Calculated properties

According to PET-OMat-S (machine-learned potential), rhombohedral TiTaNi3Al3 [R3m] (remark: without LO-TO splitting) has a highest-frequency Γ mode without LO–TO splitting of 326 cm^-1.

According to r²SCAN, rhombohedral BiCu3S3 [R-3] has a calculated energy gap of 0.9 eV. Experiment gives BiCu3S3 (P212121) an optical gap of 1.2 eV (direct forbidden Tauc fit, optical absorption).

According to LDA, rhombohedral Ti3TaCo12 [R-3m] has an average volume per atom of 11 Å3/atom.

According to PBEsol, cubic Ba2BiTaO6 [Fm-3m] (ε_[001] = -1.5%, uniaxial) has a calculated minimum direct band gap of 2.588 eV. Experiment gives Ba2BiTaO6 (R-3) a band gap of 3.2 eV (film, 40 nm, optical absorption).

According to PBE0@PBE, Cd3HgS4 [P3m1] (-1% uniaxial strain along [11-20]) has a calculated minimum direct band gap of 2.153 eV.

At the SCAN level, cubic Ca3In [Fm-3m] (ε_biax = -1% in the (001) plane) shows a density of states within about 0.2 eV of the Fermi energy of 0.688 states/eV per atom and a Fermi-surface average of v_F of 4.226 10⁵ m/s.

According to r²SCAN, orthorhombic ordered GaP0.5As0.25Sb0.25 [Amm2] (remark: without LO-TO splitting) has a highest-frequency Γ mode without LO–TO splitting of 348 cm^-1.

At the PBE level, tetragonal BaAu3Ga4 [P4/mmm] shows a density of 9.359 g/cc, an average nearest-neighbor distance of 2.787 Å, a length of lattice vector a of 4.565 Å, a unit-cell parameter c of 8.576 Å and an average first-shell bond length around the Au site of 2.711 Å.

According to TPSS, orthorhombic Fe3Co [Cmmm] (ε_[001] = +1.5%, uniaxial) has a density of states within about 0.2 eV of the Fermi energy of 0.827 states/eV per atom, a Fermi-surface average of v_F of 3.450 10⁵ m/s, a spin polarization near the Fermi level of 3.17 % and a maximum site-projected spin moment of 2.353 μB.

At the vdW-DF-cx level, Y2Mn2O7 [Fd-3m] shows a net spin moment of 0.5 μB per atom. Experiment gives it a saturation moment per atom of 0.4818 μB (powder, 5 K, magnetization versus field).

At the HSE06@PBE level, SnSi3C4 [P3m1] (+2.25% biaxial strain in the (0001) plane, other dimensions held) shows a calculated energy gap of 2.2 eV.

At the PBEsol level, ScGaAl2N4 [Pm] shows a ΔH_f of -1.3 eV per atom.